First-principles data

CdSn₂CuO₄ (Imm2, no. 44); MACE-MPA-0 (machine-learned potential) (remark: doubtful: it relaxed to a cell whose proportions differ from the given one's by over 8%); ΔEf: -1.1 eV per atom
GaAlO₃ (Cm, no. 8); mBJ; calculated VBM–CBM gap: 5.0 eV; vs measured: GaAlO3 (alloy, R-3c): band gap 6.45 eV (film, XPS energy-loss onset)
Ru₁₁Mo (Pmm2, no. 25), +3% axial strain in the [100] direction; CHGNet 0.3.0 (machine-learned potential); E_strained − E_unstrained: 5.610 meV per atom; uniaxial stress σ (positive in tension): 3.791 GPa
Cd₂ZnSeTe₂ (Imm2, no. 44), biaxially strained by +2% in the (100) plane; LDA (remark: doubtful: the gap is so narrow that the bands may be inverted); average electron effective mass: 0.04 m_0
silica (SiO₂) (P6₃22, no. 182), biaxially strained by +2.4% in the (0001) plane; PBEsol; E_strained − E_unstrained: 2.864 meV per atom; average in-plane stress (tensile positive): 1.284 GPa
SnGe₂Si₃N₈ (Pm, no. 6), under 15 GPa pressure; PBEsol (remark: doubtful); mh* (harmonic average over directions): 1.232 m_0
BAl5N5P (P3m1), +2.4% uniaxial strain along [0001], other dimensions held; LDA (remark: doubtful); average electron effective mass: 0.65 m_0
WMoAl10 (P312); LAK (remark: doubtful: it includes the strain energy of another functional's geometry); ΔEf: -0.2 eV per atom
NbWS₄, free-standing 2D crystal, in-plane uniaxial ε = +1%, ⊥ shortest lattice translation; GFN1-xTB (tight binding); electronic density of states near the Fermi level (within about 0.2 eV): 0.800 states/eV per atom; E_strained − E_unstrained: 0.831 meV per atom; in-plane uniaxial stress (+ tensile, − compressive): 0.715 N/m
PrBi₂O₄Br (P4/mmm, no. 123), at the lattice parameters of PrBi₂O₄I; PBE+U; net magnetic moment μ: 0.2 μB per atom
PZT 50/50 (Pb₂ZrTiO₆) (P4/mmm, no. 123); PBEsol (remark: doubtful); average electron effective mass: 0.75 m_0
rock-salt lead selenide (Fm3̄m, no. 225); GW (G0W0@PBE); calculated lowest direct bandgap: 0.365 eV; vs measured: smallest direct gap 0.29 eV (rocksalt, 300 K, direct)
ScInN2 (P4/mmm); LDA (remark: doubtful); average electron effective mass: 0.31 m_0
B2Nb2SO7 (Cm), -1% biaxial strain in the (010) plane; PBEsol; maximum first-shell bond length around sulfur: 1.875 Å; perpendicular strain ε⊥ along the (010) normal: 0.389 %
fcc palladium, under 5 GPa pressure; r2SCAN; V/N: 15 Å3/atom; vs measured: Pd (Fm-3m) at ambient pressure: volume 14.75 Å³/atom (diffraction)
HfPtSe₄ (P2/m, no. 10); PBE+D3(BJ); ⟨d⟩ from the Se site to its 3 NNs: 2.609 Å